Nb<sub>3</sub>VC<sub>2</sub>N<sub>2</sub> (R-3m, #166) by r2SCAN => volume per atom 10.5 Å3/atom
BaAu<sub>2</sub>SiO<sub>3</sub>Se (P1, #1) by r2SCAN => calculated band gap 1.22 eV
Hf3CO2 (Immm), -2% biaxial strain in the (001) plane by PBEsol => volume per atom 11.6 Å3/atom
La2AgIn3 (P3m1), at 4.5 GPa by AM05 => average DOS within approximately ±0.2 eV of the Fermi level 0.488 states/eV per atom
Y2La2O (P4/mmm) by PBEsol => average DOS within approximately ±0.2 eV of the Fermi level 1.170 states/eV per atom, direction-averaged ω<sub>p</sub> 4.199 eV, free-carrier plasma energy in the ab plane 4.477 eV, intraband plasma frequency ω<sub>p</sub> (E ∥ c) 3.580 eV, mean ρ<sub>0</sub> × λ over crystal directions 11.64 10⁻¹⁶ Ω m², resistivity–mean free path product in the basal plane 10.52 10⁻¹⁶ Ω m²
titanium hafnium boride (TiHf<sub>2</sub>B<sub>6</sub>) (P6/mmm, #191), lattice fixed to that of ScHf<sub>2</sub>B<sub>6</sub> by r2SCAN => ρ<sub>ph</sub>(300 K) in the ab plane 6.813 μΩ cm, phonon-limited resistivity along the c axis at 300 K 8.160 μΩ cm, electron-phonon coupling strength λ 0.137, average distance an electron travels between collisions at 300 K 33.54 nm
ZnIn<sub>2</sub>SiN<sub>4</sub> (I-42m, #121), lattice fixed to that of ZnIn<sub>2</sub>GeN<sub>4</sub> by PBEsol (remark: without LO-TO splitting) => highest Γ-point phonon frequency 719 cm-1
intermetallic CrReNi<sub>8</sub> (P4/m, #83) by MACE-MPA-0 (machine-learned potential) (remark: without LO-TO splitting) => highest Γ-point phonon frequency 255 cm-1
radium strontium oxide (Ra<sub>3</sub>SrO<sub>4</sub>) (Cmmm, #65) by HSE06 => calculated minimum vertical band gap 3.113 eV
intermetallic Ta<sub>2</sub>MoGa (P4/mmm, #123) by SG4 => E<sub>f</sub> -0.19 eV atom⁻¹
sodium calcium lead bromide (Na<sub>2</sub>CaPbBr<sub>6</sub>) (R3, #146) by TASK (remark: doubtful) => hole effective mass m<sub>h</sub>* harmonically averaged over directions 5.493 m0
magnesium gallium oxide (MgGa<sub>2</sub>O<sub>4</sub>) (Cmcm, #63) by r2SCAN+rVV10 => CBM effective mass 0.28 m0
intermetallic RuCoAl (Cmcm, #63) by HSE06 => E<sub>f</sub> -0.45 eV atom⁻¹
MgZn2O3 (I4/mmm), at 6 GPa by PBEsol => volume per atom 9.3 Å3/atom
intermetallic Au<sub>4</sub>Al (Cmmm, #65) by r2SCAN => E<sub>f</sub> -0.19 eV atom⁻¹
Y<sub>3</sub>AsTe<sub>2</sub> (P-3m1, #164), ε<sub>biax</sub> = +1.5% in the (0001) plane, all other strains zero by PET-OMat-S (machine-learned potential) (remark: without LO-TO splitting) => highest Γ-point phonon frequency 191 cm-1
Na3AsS4 (I-43m) by r2SCAN-L => volume per atom 22.0 Å3/atom
Ba<sub>4</sub>CoCuAg<sub>2</sub>N<sub>2</sub> (I4/mmm, #139) by LDA (remark: doubtful: it includes the strain energy of another functional's geometry) => E<sub>f</sub> -0.42 eV atom⁻¹
intermetallic HfWIn<sub>4</sub> (F-43m, #216) by HSE06 (remark: without LO-TO splitting) => highest Γ-point phonon frequency 290 cm-1
Ba<sub>2</sub>Sc<sub>2</sub>Ag<sub>2</sub>SeS<sub>5</sub> (Cm, #8) by r2SCAN+SOC (remark: doubtful: it includes the strain energy of another functional's geometry) => E<sub>f</sub> -1.75 eV atom⁻¹
LaAgGa2 (R-3m) by PBEsol => electrical resistivity at 300 K 30.2 μΩ cm
yttrium nickel zinc silicide (YNiZnSi<sub>2</sub>) (I-4m2, #119) by MACE-MPA-0 (machine-learned potential) => arithmetic mean of the Voigt and Reuss shear moduli 69.55 GPa, Young's modulus (Voigt–Reuss–Hill average) 174.0 GPa, single-crystal elastic constant C11 208.7 GPa, single-crystal elastic constant C12 50.58 GPa, single-crystal elastic constant C13 78.51 GPa, single-crystal elastic constant C33 217.7 GPa
Li<sub>2</sub>TeS<sub>3</sub> (Cc, #9) by r2SCAN (remark: doubtful: it relaxed to a cell whose proportions differ from the given one's by over 8%) => B<sub>0</sub> 15 GPa
Cu2ZnSnS4 (I-4), -2.4% biaxial strain in the (001) plane by PBEsol => volume per atom 19.1 Å3/atom [observed: unstrained Cu2ZnSnS4 (I-4): volume 20.02 Å³/atom (293 K, diffraction)]
α-WP<sub>2</sub>, -3% (100) biaxial strain by PET-OMat-S (machine-learned potential) (remark: without LO-TO splitting) => highest Γ-point phonon frequency 463 cm-1 [observed: unstrained WP2 (C2/m): highest zone-centre phonon 508 cm⁻¹ (single crystal, Raman scattering)]
intermetallic AlZrZn<sub>2</sub> (P4/mmm, #123) by HSE06 => average DOS within approximately ±0.2 eV of the Fermi level 0.413 states/eV per atom, average Fermi velocity 6.254 10⁵ m/s
ZnSb<sub>2</sub>Te (R3m, #160) by PET-OMAD-S+D3(BJ) (machine-learned potential) => volume per atom 28.8 Å3/atom
silver sulfide (AgS<sub>2</sub>) (Pa-3, #205) by PBEsol => B<sub>0</sub> 73 GPa
lanthanum scandium selenide (LaScSe<sub>3</sub>) (Pnma, #62) by PET-OMat-S+D3(BJ) (machine-learned potential) => B<sub>0</sub> 64 GPa
barium magnesium phosphide (BaMg<sub>2</sub>P<sub>2</sub>) (Fddd, #70) by PET-OMAD-S (machine-learned potential) => B<sub>0</sub> 50 GPa
CdGeP<sub>2</sub> (P-4m2, #115) by PBEsol => volume per atom 22.2 Å3/atom [observed: CdGeP2 (I-42d): volume 22.15 Å³/atom (diffraction)]
rubidium vanadium manganese fluoride (Rb<sub>2</sub>VMnF<sub>6</sub>) (Fm-3m, #225) by PBEsol (remark: doubtful) => CBM effective mass 5.38 m0